First-principles data

Formula	Symmetry	Case	Functional	Remark	Result	observed
chalcopyrite GaAlAs2	I-42d	-	an optimally tuned hybrid (PBE-based, with a spin-orbit correction)	-	offset of the lowest direct gap above the band gap, calculated with the optimally tuned hybrid 0.00 eV	-
Sr2CrNbO6	Fm-3m	-	r²SCAN	-	theoretical density 5.65 g/cm³; formation energy with respect to competing phases -66 meV atom⁻¹; atomisation energy per atom 6.14 eV per atom	-
IrZr3	I-42m, no. 121	-	PBE	-	enthalpy of formation -0.5 eV per atom	-
ZnBeGa2Te5	P1	no spin	r²SCAN	-	theoretical density 5.42 g/cm³; atomisation energy per atom 2.93 eV per atom	-
ThSe2	Pnma	-	r2SCAN+rVV10	-	bulk modulus K 87 GPa	-
HgPrTlTe3	Cmcm, no. 63	-	HSE06	4f levels left out	computed VBM–CBM gap 1.6 eV	-
RuNaO3	Pnma, no. 62	-	r2SCAN+rVV10	-	V/N 11 Å³ per atom	-
Cs2NaLaAs2	Ibam	-	mBJ	-	computed Eg (mBJ) 1.89 eV	-
FeCo2Si	Fm-3m, no. 225	-	PBE	-	total magnetic moment per atom 1.4 μB per atom	saturation moment per atom = 1.482 μB (powder, 4.2 K, SQUID magnetometry)
indium monoiodide	Cmcm, no. 63	-	r²SCAN	-	bulk modulus K 14 GPa	-
V2RbSe4	Pnnm, no. 58	-	r2SCAN+rVV10	-	maximum atomic magnetic moment μ_max 1.37 Bohr magnetons; Js 0.00 T; energy change from FM to the most stable non-FM ordering -65 meV per magnetic atom	-
dilithium manganese silicate	Cc, no. 9	-	r2SCAN+U	-	total magnetic moment per atom 0.0 μB per atom	-
CoCuKS2	I-4m2, no. 119	kelvin: 600	PBEsol+DMFT at 600 K	-	magnetic-ion share of the DOS at whichever edge of that gap has the smaller share 46 %	-
half-Heusler PdMnTe	-	-	r²SCAN	-	theoretical density 7.61 g/cm³; formation energy with respect to competing phases 50 meV atom⁻¹; atomisation energy per atom 3.66 eV per atom; density of states at the Fermi level 0.02 per eV per atom	-
YLiRb4O4	I222, no. 23	-	r²SCAN	-	V/N 20 Å³ per atom	-
CaSrGe	Pnma, no. 62	temperature: 900, doping: 20	a relaxation time of 10 fs in r2SCAN with spin-orbit coupling	-	power factor S²σ at optimal electron doping at 900 K for a relaxation time of 10 fs 36.3 μW/(cm K²); p-type PF_max (900 K, τ = 10 fs) 29.3 μW/(cm K²)	-
W2NbB6	P6/mmm, no. 191	-	r²SCAN	-	theoretical density 10.91 g/cm³; atomisation energy per atom 6.90 eV per atom; density of states at the Fermi level 0.49 per eV per atom	-
rhombohedral perovskite AlBiO3	-	-	r2SCANh	-	V/N 11 Å³ per atom	-
SrGe2O5	P-1	-	DD-r2SCANH with spin-orbit coupling	-	difference between the lowest direct and fundamental band gaps (E_dir − Eg) in DD-r2SCANH 0.05 eV	-
VNi2O4	P2/m, no. 10	-	r2SCAN+rVV10	-	V/N 10 Å³ per atom	-
CsFeSiO4	Pna21	-	r2SCANh	-	Eg (r2SCANh) 4.10 eV; ΔEg (smallest vertical gap minus band gap, r²SCANh) 0.02 eV	-
Rb2PbO3	Cmc21	-	HSE06	-	V/N 21 Å³ per atom	volume = 20.34 Å³/atom (diffraction)
K2Po	Fm-3m	-	r²SCAN	-	r2SCAN-calculated ε_inf 3.59	-
cesium hexafluorotitanate(IV)	Fm-3m, no. 225	-	r2SCAN+U	-	enthalpy of formation -3.5 eV per atom	-